Calculated properties

HfTi7 (space group P-6m2) / r2SCAN meta-GGA / mean atomic volume: 18 Å³ per atom
TaReO6 (space group P1) / r2SCAN meta-GGA / mean atomic volume: 14 Å³ per atom
Ti₈W₃N₁₂ (space group C2/m) / r2SCAN meta-GGA / mean atomic volume: 10 Å³ per atom
Na₃Fe₆Co₁₈SiP₁₄ (space group Cmm2) / r2SCAN meta-GGA / mean atomic volume: 12 Å³ per atom
ZrMnSi (space group P4/nmm) / r2SCAN meta-GGA / mean atomic volume: 16 Å³ per atom
H₆Si₂C₂O₃ (space group P321) / HSE06+D3 / mean atomic volume: 13 Å³ per atom
Cs₃TeF (space group Pm3̄m) / r2SCAN+rVV10 / mean atomic volume: 39 Å³ per atom
Ti4Au6N3 (space group P4/mmm) / r2SCAN meta-GGA / mean atomic volume: 14 Å³ per atom
LuHfTaN₄ (space group P2₁/c) / r2SCAN meta-GGA / mean atomic volume: 12 Å³ per atom
Ba₅Sc₂Nb₁₄O₂₃F₂ (space group I4/mmm) / r2SCAN meta-GGA / mean atomic volume: 14 Å³ per atom
antifluorite K2O (space group Fm-3m) / r2SCAN meta-GGA / mean atomic volume: 21 Å³ per atom [measured: volume 22.22 Å³/atom (diffraction)]
Cu4Mg4NiO9 (space group Cm) / HSE06 hybrid DFT / mean atomic volume: 10 Å³ per atom
H₈Si₁₂C₄O₂₃F₂ (space group P1) / r2SCAN meta-GGA / mean atomic volume: 13 Å³ per atom
NaBC (space group P6̄m2) / r2SCAN meta-GGA / mean atomic volume: 9 Å³ per atom
Ba2Ge3SiO10 (space group P21) / HSE06 hybrid DFT / mean atomic volume: 16 Å³ per atom
Zr₁₉C₁₆As₄ (space group C2/m) / r2SCAN meta-GGA / mean atomic volume: 14 Å³ per atom